Calculated properties

Within RPBE, the (110) face of HfPtS2Se2 (space group Imm2) (15.8 Å film) is found to have an ionisation energy of 5.6 eV.

Within r2SCAN, a (11-20)-oriented film of MoB2 (about 11 Å thick, with W for the outermost Mo) is found to have a density of states within about 0.2 eV of the Fermi energy of 0.447 states/eV per atom.

Within Stillinger-Weber (force field), ordered Cd0.4Hg0.2Zn0.4S (space group R3m) is found to have an atomic volume of 23 Å3/atom.

The (100) face of zircon-type YVO4 (3.6 Å film) was studied in PBEsol, where its mean NN distance equals 1.800 Å, its height difference between the highest and lowest nuclei in the film equals 2.511 Å and its minimum interatomic distance equals 1.688 Å.

A freestanding sheet of H4SnN2F2 (space group C2/m) (2 layers) was studied in r2SCAN, where its ionisation energy equals 6.2 eV.

Within PBE, ordered Hf0.6Zr0.4N (space group C2/m) is found to have an a-axis length of 10.72 Å, a b lattice parameter of 3.221 Å, a unit-cell parameter c of 7.895 Å, a density ρ of 11.04 g/cm³, a mean NN distance of 2.256 Å and a lattice parameter β (conventional cell) of 119.6 deg.

Within RPBE, the (100) surface of TaAs2 (space group C2/m) (8.1 Å film) is found to have a work function of 4.5 eV.

Within PBE, mitrofanovite Pt3Te4 (space group R-3m) is found to have an a-axis length of 4.045 Å and a unit-cell parameter c of 36.62 Å. As measured, it has a = 3.987, c = 35.361 Å (powder X-ray diffraction).